[r²SCAN] monoclinic Pb₃CdSeTe₃ (Cm, monoclinic), (010) face, 4.4-Å-thick slab: calculated energy band gap = 1.94 eV
[GGA-PBEsol] Ti8Ta (I4/mmm), (110) surface, 6.1 Å film: workfunction = 4.13 eV
[BEEF-vdW] LiNbO3-type magnesium metatitanate (R3c, rhombohedral), Ca-on-Ti substitution, 1 of 8 replaced: net μ_spin per cell = 2 Bohr magnetons, largest atomic spin magnetic moment = 0.470 Bohr magnetons
[GGA-PBEsol] inverse Heusler Fe₂CoAl, (110) face, 6.0-Å-thick slab: E_surf = 2.57 J/m2
[GGA-PBEsol] SnGe₅S₄Se₈, freestanding sheet: electron affinity (EA) = 5.63 eV
[r²SCAN] cubic trizinc dinitride, S-on-N substitution (site 2 of 2), 1 of 16 replaced (remark: doubtful): ΔE_sub = -0.20 eV
[GGA-PBEsol] HgTe (C2): volume per atom = 29.9 Å3/atom; vs experiment: HgTe (F-43m): volume 33.85 Å³/atom (diffraction)
[HSE06] hexagonal cesium manganese tribromide (CsMnBr₃) (P6₃/mmc, hexagonal), (101̄0) face, 6.5-Å-thick slab (remark: not the ground state): net spin moment = 1.00 μB/atom
[HISS+SOC] Ga3PAs2 (C2221), (110) surface, 5.3 Å film (remark: doubtful: the cells may differ in a second way, such as a distortion that only some of them made, so their differences needn't come from the stated change): electron affinity (EA) = 3.23 eV
[HSE06] cubic HfAuCuIn (F4̄3m, cubic), (110) face, 6.9-Å-thick slab: calculated energy band gap = 0.00 eV
[BLYP] orthorhombic RbKMn₂Cl₆ (Cmmm, orthorhombic): calculated energy band gap = 1.29 eV
[r²SCAN] tetragonal TiTaIr₂ (P4/mmm, tetragonal), neutral Ti vacancy, 32-atom host supercell: average nearest-neighbor outward relaxation at the defect site = -0.039 Å, maximum host-atom displacement = 0.192 Å
[HSE06] Sc7NiCl12 (R-3), Ca substituting for Sc (next to 6 Cl), 1 in 14 (remark: doubtful): calculated max. energy gap near EF = 1.145 eV
[HSE06] hexagonal Sc₆IrSb₂ (P6̄2m, hexagonal): calculated energy band gap = 0.00 eV
[GGA-PBEsol] monoclinic Sc₄GeTe₄ (C2/m, monoclinic), (110) face, 7.6-Å-thick slab: E_surf = 1.07 J/m2
[HISS] monoclinic In₃Ga₂As₄Sb (Cm, monoclinic), (010) face, 4.2-Å-thick slab: calculated energy band gap = 2.28 eV
[PET-OMat-S (machine-learned potential)] cubic VRu₃ (Pm3̄m, cubic): bulk modulus K = 259 GPa
[r2SCAN+D3(BJ)] rhombohedral VSn₂Se₆ (R3̄, rhombohedral) (remark: doubtful: the cells may differ in a second way, such as a distortion that only some of them made, so their differences needn't come from the stated change): near-Fermi-level density of states (DOS, window half-width ≈ 0.2 eV) = 0.432 states/eV per atom
[r²SCAN] monoclinic Sc₅Cu₂ (C2/c, monoclinic), neutral Cu-on-Sc antisite (next to 2 Cu), 28-atom host supercell: average nearest-neighbor outward relaxation at the defect site = -0.004 Å, maximum host-atom displacement = 0.367 Å
[rVV10] monoclinic TaMo₂S₆ (Cm, monoclinic), freestanding sheet, 2L: workfunction = 5.98 eV
[optB88-vdW] rhombohedral TiW₆ (R3̄, rhombohedral), (112̄0) face, 5.9-Å-thick slab: calculated energy band gap = 0.00 eV
[r²SCAN] Nb3Ge2 (P4/mbm), (100) surface, 3.4 Å film: workfunction = 4.33 eV
[LDA] lead hexafluorozirconate (PbZrF₆), slab model of the (110) surface, ~9 Å thick, outermost F replaced by H: electron affinity (EA) = 3.34 eV
[HLE16] triclinic Rb₂InBiBr₅Cl (P1, triclinic): electron effective mass = 0.66 m_e